We ran HSE06, corrected for spin-orbit coupling on MoCdTeO₆ (P-42₁m) and found that its computed least direct gap is 4.63 eV. In the lab, MoCdTeO6 (P-421m) shows a band gap of 3.59 eV (tetragonal).
When Ruddlesden-Popper ZrBa₂S₄ is calculated with DFT-PBE, the formation energy is -1.94 eV/atom.
When perovskite NiKF₃ is calculated with revPBE+D3, the elastic constant C33 is 136 GPa, the elastic constant C44 is 33.9 GPa and the elastic constant C66 is 33.9 GPa.
When marcasite FeTe₂ (Pnnm) is calculated with vdW-DF2, the lattice constant a is 5.501 Å, the lattice constant b is 6.531 Å and the lattice constant c is 4.040 Å. As measured, FeTe2 (Pnnm) has a = 5.26 Å (ε, oP6, on the paper's own axes).
When cubic CdTe is calculated with revPBE+D3, the static dielectric constant is 11.1. Measurements on it find a static permittivity of 10.4 (zincblende, 300 K).
We ran DFT-r2SCAN on FeBiBa₂S₅ (Pnma) and found that its longitudinal speed of sound is 3.52 km/s, its transverse speed of sound is 2.02 km/s and its Debye temperature is 220 K.
When FeSi-type AlPt is calculated with rev-vdW-DF2, the volume is 14.7 Å³/atom.
We ran vdW-DF3-opt2 on L10 HgPt and found that its formation energy is 0.02 eV/atom.
When cubic perovskite CaRbF₃ is calculated with HSE06+D3, the bulk modulus is 55 GPa. Measurements on it find a bulk modulus of 50.33 GPa (cubic perovskite, 298 K, adiabatic, from single-crystal elastic constants, ultrasonic pulse).
When Al₂NiY (Cmcm) is calculated with B3LYP, the volume is 18.1 Å³/atom.
We ran DFT-HSE06 on D024 Pd₃Ti (P6₃/mmc) and found that its volume is 14.7 Å³/atom. Measurements on Pd3Ti (Pm-3m) find a volume of 13.94 Å³/atom (diffraction).
When HfAu2 (I4/mmm) is calculated with RPBE, the formation energy is -0.54 eV/atom.
We ran r2SCAN+U on CeVO4 (I41/amd) and found that its lattice constant a is 7.409 Å and its lattice constant c is 6.483 Å. Experiment gives it a = 7.398, c = 6.498 Å.
We ran revPBE+D3 on zircon VErO₄ and found that its elastic constant C33 is 302 GPa, its elastic constant C44 is 46.2 GPa and its elastic constant C66 is 18.8 GPa. Experiment gives VErO4 (I41/amd) a C33 of 313 GPa (Brillouin scattering), a C44 of 50.1 GPa (Brillouin scattering) and a C66 of 17.7 GPa (Brillouin scattering).
When rock salt SrTe is calculated with r2SCAN+rVV10, the elastic constant C33 is 89.0 GPa, the elastic constant C44 is 16.3 GPa and the elastic constant C66 is 16.3 GPa.
We ran revPBE+D3 on hexagonal GaS (remark: of the electrons alone, at long wavelengths) and found that its refractive index is 2.58 and its birefringence is 0.232. Experimentally, it has a refractive index of 2.715 (at 633 nm).
We ran r2SCAN+D3 on rock salt SrS (Fm-3m) (remark: of the electrons alone, at long wavelengths) and found that its refractive index is 2.07 and its birefringence is 0.000. Measurements on SrS (Fm-3m) find a refractive index of 2.107 (at 589 nm, tabulated sodium D-line value).
We ran r2SCAN+rVV10 on rock-salt BaO (Fm-3m) and found that its computed least direct gap is 2.27 eV. Measurements on it find a smallest direct gap of 3.98 eV (NaCl type, single crystal, 2 K, direct gap at X point).
When alpha-Mo₃Bi₂O₁₂ is calculated with rev-vdW-DF2, the volume is 14.1 Å³/atom. Experimentally, it has a volume of 14.13 Å³/atom (296 K, diffraction).
We ran r2SCAN+U on fluorite TbO2 (Fm-3m) (4f electrons in the valence) (remark: in its own antiferromagnetic order) and found that its magnetic moment is 0.00 μB/atom.
When orthorhombic LaInO3 (Pnma) (on the r2SCAN structure) is calculated with HISS, the computed least direct gap is 5.19 eV.
When orthorhombic perovskite NbAgO₃ (Pbcm) (geometry optimized with r2SCAN) is calculated with r2SCAN0, the computed band gap is 4.18 eV. In experiments on NbAgO3 (Pbcm), the optical gap is 2.8 eV (roughly, at an unstated temperature, by optical absorption, on a polycrystal).
We ran vdW-DF2 on Al (Fm-3m) and found that its isotropic shear modulus is 19.4 GPa, its isotropic Young's modulus is 52.4 GPa, its isotropic Poisson's ratio is 0.353, its elastic constant C11 is 84.2 GPa, its elastic constant C12 is 47.3 GPa and its elastic constant C13 is 47.3 GPa. Experimentally, Al (Fm-3m) has a shear modulus of 26.2 GPa (high purity, annealed), a Young's modulus of 70 GPa (fcc), a Poisson's ratio of 0.33 (fcc), a C11 of 107 GPa (cubic, single crystal, 298 K) and a C12 of 60.7 GPa (fcc, single crystal).
We ran BLYP on A15 IrTi₃ (Pm-3n) and found that its formation energy is -0.62 eV/atom.
When hcp Tc (P6₃/mmc) is calculated with HSE06+D3, the isotropic shear modulus is 144 GPa, the isotropic Young's modulus is 383 GPa, the isotropic Poisson's ratio is 0.327, the elastic constant C11 is 592 GPa, the elastic constant C12 is 299 GPa and the elastic constant C13 is 215 GPa. In the lab, it shows a shear modulus of 123 GPa (hcp, polycrystal, 298 K), a Young's modulus of 328 GPa (hcp, polycrystal, 78 K) and a Poisson's ratio of 0.309 (hcp, polycrystal, 298 K).
We ran DFT-PBEsol on Rh2VSn (I4/mmm) and found that its lattice constant a is 4.019 Å and its lattice constant c is 7.332 Å. As measured, it has a = 4.062, c = 7.291 Å (tetragonally distorted Heusler).
When IrS2 (Pnma) is calculated with vdW-DF3-opt2, the formation energy is -0.49 eV/atom. In experiments on IrS2 (Pnma), the formation enthalpy is -33 kcal/mol (298 K).
When BiTl₂P₂S₇ (C2/c) is calculated with PBE+D3 (remark: D3 may have made this false), the formation energy is -0.43 eV/atom.
We ran revPBE on MnBaO₃ (P6₃mc) and found that its lattice constant a is 5.825 Å and its lattice constant c is 4.891 Å. Measurements on it find a = 5.7, c = 4.816 Å (powder X-ray diffraction).
When SnCs₂I₆ (Fm-3m) is calculated with PBE0 (remark: the highest polar mode's), the TO phonon at Γ is 163 cm⁻¹.
When BiPS4 (Ibca) is calculated with r2SCAN+rVV10, the volume is 23.9 Å³/atom. Experiment gives it a volume of 24.13 Å³/atom (diffraction).
We ran DFT-HSE06 on full-Heusler FeCo₂Si and found that its magnetic moment is 1.50 μB/atom. Experiment gives FeCo2Si (Fm-3m) a saturation moment per atom of 1.482 μB (powder, 4.2 K, SQUID magnetometry).